Comparing methods with experiment: static dielectric constant

HIO3 (P212121). Calculations give 9.47 with r2SCAN and r2SCAN+rVV10. Measurements give 7.5 (at 1 kHz).

gamma-InSe (R3m). Calculations give 9.68 with r2SCAN and r2SCAN+rVV10. Measurements give 7.8 (along c) and 7.6 (layered, along c, reflectivity).

LiMgVO4 (Cmcm). Calculations give 9.549 with PBE, 9.25 with HSE06 and 9.355 with PBEsol. Measurements give 9.1 (microwave dielectric measurement).

hexagonal perovskite Ba3MgSb2O9. Calculations give 20.8 with PBEsol, 19.2 with HSE06 and 23.1 with PBE. Experiment gives 21.5 (ceramic, at 5.1 GHz).

calcite-type ZnCO3. Calculations give 9.655 with r2SCAN, 10.85 with PBE and 10 with HSE06. In the lab it is 9.5 (smithsonite) and 9.58 (powder, coaxial line at 900 MHz).

rhombohedral BiI3. Calculations give 12.7 with r2SCAN+rVV10, 13.33 with PBE+D3(BJ) and 12.5 with r2SCAN+D4. Experiment gives 54 (in the basal plane).

anglesite (PbSO4) (Pnma). Calculations give 43.2 with r2SCAN. Experiment gives 14.3 (anglesite).

wurtzite AgI. Calculations give 6.22 with r2SCAN and r2SCAN+rVV10, 6.4 with r2SCAN and 7.308 with PBE. Measurements give 7 (β, wurtzite).

Li2B4O7 (I41cd). Calculations give 5.74 with PBE, 6.2 with PBEsol and 6.17 with r2SCAN. Experiment gives 9.5 (single crystal, (110) cut, <001> propagation SAW substrate) and 8.2 (single crystal, surface-wave substrate).

cubic GaN. Calculations give 10.08 with LDA, 10.75 with PBE+D3(BJ) and 11.03 with PBE. In the lab it is 9.3 (zincblende) and 9.4 (zincblende, 300 K).

m-Li2ZrO3. Calculations give 27.59 with PBEsol, 36.1 with PBE0 and 31.4 with r2SCAN. Experiment gives 14.1 (powder, microwave dielectric measurement).

α-BiB3O6 (C2). Calculations give 7.9 with HSE06, 8.57 with r2SCAN and 8.456 with PBEsol. Measurements give 13.8 (α, single crystal, 298 K, eps33 component, constant stress, impedance method).